{"formula": "monoclinic In2Sc3Al3N8", "sg": "Pm", "xc": "PBEsol", "remark": "doubtful: it includes the strain energy of another functional's geometry", "ΔHf [eV per atom]": -1.36}
{"formula": "Ge2CrMoTe6", "case": "2D slab", "xc": "PBE", "E_vac − E_VBM [eV]": 5.05}
{"formula": "hexagonal Ag2V3S6Te", "sg": "P-62m", "case": "-1.2% uniaxial strain along [1-100]", "xc": "MS2", "mean density of states in a window of roughly ±0.4 eV centred on EF [states/eV per atom]": 0.440}
{"formula": "tetragonal SrCo2As2", "sg": "I4/mmm", "case": "+4.5% shear strain between [001] and [110]", "xc": "PBEsol", "magnetic moment [μB per atom]": 0.18}
{"formula": "cubic zinc telluride", "sg": "F-43m", "observed": "volume 28.22 Å³/atom (diffraction)", "xc": "r2SCAN", "atomic volume [A^3/atom]": 28.3}
{"formula": "hexagonal gallium(III) nitride", "sg": "P-6m2", "observed": "GaN (P63mc): band gap 3.4 eV (bulk)", "xc": "PBEsol", "calculated VBM–CBM gap [eV]": 0.00}
{"formula": "rhombohedral Li2BiNbO6", "sg": "R3", "xc": "MACE-MPA-0 (machine-learned potential)", "G_Hill [GPa]": 62.84, "Young's modulus (Voigt–Reuss–Hill average) [GPa]": 156.0, "c11 [GPa]": 175.8, "c12 [GPa]": 53.72, "c13 [GPa]": 63.72, "c33 [GPa]": 191.4}
{"formula": "tetragonal GeZrO4", "sg": "P-4m2", "xc": "PBEsol", "electron band mass [m0]": 0.25}
{"formula": "hexagonal Mo3TaS8", "sg": "P-6m2", "xc": "PBE", "remark": "doubtful", "mean density of states in a window of roughly ±0.4 eV centred on EF [states/eV per atom]": 0.172}
{"formula": "cubic gold", "sg": "Fm-3m", "observed": "C44 40 GPa (single crystal), Poisson's ratio 0.42 (fcc, as drawn), longitudinal speed of sound 3.24 km/s (approximate), transverse speed of sound 1200 m/s (293 K, hard-drawn), Debye temperature 175 K (from electrical resistivity)", "xc": "PBE", "c44 [GPa]": 26.75, "isotropic Poisson ratio (VRH)": 0.436, "polycrystalline P-wave velocity [km s⁻¹]": 3.015, "S-wave velocity of the polycrystalline material [km s⁻¹]": 1.013, "θD from the mean sound velocity [K]": 131.1}
{"formula": "α-gallia", "case": "+1.6% biaxial strain in the (0001) plane", "xc": "PBEsol", "strain perpendicular to the (0001) plane [%]": -1.197}
{"formula": "monoclinic Nb4S3Te5", "sg": "Pm", "xc": "rev-vdW-DF2", "atomic volume [A^3/atom]": 24.4}
{"formula": "B2 AlNi", "sg": "Pm-3m", "observed": "density 5.9 g/cm³ (B2), a = 2.887 Å (B2 (CsCl type), stoichiometric)", "xc": "PBEsol", "theoretical density [g cm⁻³]": 6.037, "average nearest-neighbour interatomic distance [Å]": 2.483, "lattice parameter along the a axis [Å]": 2.867, "average distance from the Ni site to its 8 nearest neighbors [Å]": 2.483}
{"formula": "tetragonal Lu2CoAl8", "sg": "P4/mmm", "case": "+1.5% shear strain between [100] and [001]", "xc": "PBEsol", "mean density of states in a window of roughly ±0.4 eV centred on EF [states/eV per atom]": 0.319, "ΔE vs. the undeformed cell [meV per atom]": 0.861, "stress in shear [GPa]": 1.079}
{"formula": "cubic neodymium hexaboride", "sg": "Pm-3m", "observed": "ordered moment 1.74 μB (for Nd, roughly)", "xc": "PBE", "total DOS at the Fermi energy [states/eV per atom]": 0.879, "electron spin polarization in an energy window around EF [%]": 91.56, "largest local magnetic moment (spin contribution) [Bohr magnetons]": 3.299}
{"formula": "hexagonal Y2InGaO6", "sg": "P-6m2", "xc": "MACE-MPA-0 (machine-learned potential)", "remark": "without LO-TO splitting", "highest-frequency Γ mode without LO–TO splitting [cm^-1]": 689}